Calculated properties

According to HSE06@PBE, CdB2ZrO6 (R-3) ((0001) biaxial strain, ε∥ = +2%, ε⊥ = 0) has a theoretical band gap of 5.09 eV. According to MACE-MPA-0+D3(BJ) (machine-learned potential), lithium formate monohydrate (LiCH3O3) ((001) biaxial strain, ε∥ = -1.5%, ε⊥ = 0) has a lowest optical phonon at the zone centre (negative if imaginary) of 40.64 cm⁻¹. According to HSE06, Cd2HgTe3 (I-4m2) has a theoretical smallest direct gap of 0.847 eV. At the PW91 level, Ir2GeSi (Pmn2_1) shows a volume of 15.4 Å³/atom. At the revPBE level, a nanosheet of titanium dioxide (TiO2) shows a theoretical smallest direct gap of 3.040 eV. At the PBE level, Mg2CdZnO4 (Pm) (remark: doubtful) shows a hole mass (harmonic mean over directions) of 0.727 m_e. At the PET-OMat-S+D3(BJ) (machine-learned potential) level, TiSnS3Se (P3m1) shows a bulk modulus of 39 GPa. According to PET-OMat-S (machine-learned potential), VPtTe4 (P-3m1) (remark: without LO-TO splitting) has a highest zone-center phonon of 217 cm-1. According to rev-vdW-DF2, In2GaSeS3 (P3m1) (under uniaxial strain of +1.5% in the [11-20] direction) has a density of states within about 0.2 eV of the Fermi level of 0.430 states/eV per atom, an energy relative to the unstrained cell of 0.109 meV/atom and a uniaxial stress, positive in tension of 0.398 GPa. According to SCAN, Li2Pb2Mg2O5 (P-3m1) has a volume of 11.7 Å³/atom. At the PBEsol level, Cd2MoSiO6 (Fm-3m) shows a density of 7.004 g/cm³, a mean distance to the nearest neighbour of 1.973 Å, a lattice constant a of 7.500 Å and a mean distance from the Mo site to its 6 nearest neighbours of 1.971 Å. At the r2SCAN level, YSc4InN6 (C2/m) shows a lattice constant a of 5.626 Å, a lattice constant b of 9.824 Å, a lattice constant c of 5.622 Å, a density of 5.295 g/cm³, a mean distance to the nearest neighbour of 2.244 Å and a β of the conventional cell of 109.3 °. At the PBE level, LiYTe2 (R3m) shows a lowest optical phonon at the zone centre (negative if imaginary) of 23.54 cm⁻¹, a mean electronic relative permittivity of 5.335, a long-wavelength refractive index (mean over directions) of 2.310 and a birefringence (extraordinary less ordinary index) of 0.086. According to TPSS, Fe5Pt3Ni2 (P4/mmm) (P = 5 GPa) has a density of states within about 0.2 eV of the Fermi level of 0.626 states/eV per atom, a spin polarisation near the Fermi level of -49.22 % and a largest spin moment on one atom of 2.932 μB. At the r2SCAN level, hexagonal sodium antimonide (P6_3/mmc) shows a volume of 29.1 Å³/atom. Experiment gives it a volume of 29.48 Å³/atom (diffraction). At the PET-OMat-S (machine-learned potential) level, a nanosheet of MoSSe shows a formation energy of -0.53 eV/atom.